First-principles data

Calculations on NiCuAl2 in P4/mmm (+2% biaxial strain in the (001) plane) with revPBE yield a density of states within about 0.2 eV of the Fermi energy of 0.262 states/eV per atom.
With mBJ, we obtain for SiO₂ in P6₂22 a theoretical VBM–CBM gap of 8.40 eV. When SiO2 (phase not stated) is measured, the band gap is 9.0 eV (indirect).
Calculations on wurtzite CdTe in P63mc with Stillinger-Weber (force field) yield a bulk modulus B_0 of 43 GPa. When CdTe (F-43m) is measured, the bulk modulus is 42.4 GPa.
With PBE, we obtain for BaPbZr2O6 in Amm2 a mean atomic volume of 15.0 Å^3/atom.
With EAM (force field), we obtain for Fe3Co2Ni in Cmmm (+2% biaxial strain in the (001) plane) (remark: doubtful: it relaxed to a cell whose proportions differ from the given one's by over 8%) a mean atomic volume of 11.5 Å^3/atom.
Calculations on B₂Al₃P₂As₃ in Imm2 with revPBE+D3(BJ) yield an electron effective mass m* of 0.36 m0.
Calculations on ordered LiTa₀.₅Nb₀.₅O₃ in R-3 (+4.5% strain along the [0001] axis, no transverse cell relaxation) with HSE06@PBE yield a theoretical minimum direct band gap of 4.628 eV.
With PBE, we obtain for Sc₂BN₃ in P-3m1 a min. optical phonon freq. at Γ (imag. as negative) of -519.2 cm⁻¹.
With HSE06@PBE, we obtain for HfC in P6₃mc a theoretical minimum direct band gap of 1.436 eV.
With PBE, we obtain for cubic MgZrF₆ a ρ_calc of 2.916 g/cm^3, an avg. NN distance r_NN of 2.005 Å, a lattice parameter a of 8.056 Å and a mean Mg-site bond distance (CN = 6) of 2.002 Å.
Calculations on BaSr2Ge3O9 in P4/mmm with PBEsol yield a mean atomic volume of 11.3 Å^3/atom.
With revPBE, we obtain for ordered Ti₀.₅Zr₀.₅Se₂ in P-3m1 a theoretical VBM–CBM gap of 0.00 eV.
Calculations on ordered In₀.₅Al₀.₅As₀.₅Sb₀.₅ in Pmm2 ((100) biaxial strain, ε = +1.5%) with PBE yield a lattice parameter a of 4.313 Å, a unit-cell edge length b of 4.467 Å, a length of lattice vector c of 6.285 Å, a ρ_calc of 4.641 g/cm^3, an avg. NN distance r_NN of 2.634 Å and a shortest Sb–neighbor distance in the first coordination shell of 2.708 Å.
Calculations on diamond-cubic Ge in Fd-3m with GFN1-xTB (tight binding) yield a Vickers hardness predicted by an empirical model of 5.090 GPa, a polycrystalline longitudinal sound velocity of 4.808 km s⁻¹, a transverse wave speed c_T in a polycrystalline solid of 2.611 km s⁻¹ and a Θ_D (elastic) of 299.1 K. As measured, it has a microindentation hardness of 7.644 GPa, a longitudinal speed of sound of 5400 m/s (low frequency), a transverse speed of sound of 3.18 km/s (298 K, quasi-isotropic) and a Debye temperature of 374 K (compiled low-temperature limit).
With LDA, we obtain for Pb₂MgH₆ in I4/mmm a mean atomic volume of 11.4 Å^3/atom.
Calculations on MoSTe in P3m1 ((0001) in-plane biaxial strain of +1.5%, no out-of-plane cell relaxation) with rev-vdW-DF2 yield an avg. NN distance r_NN of 2.568 Å, a shortest S–neighbor distance in the first coordination shell of 2.442 Å and a longest S–X distance (X = first-shell neighbor) of 2.470 Å.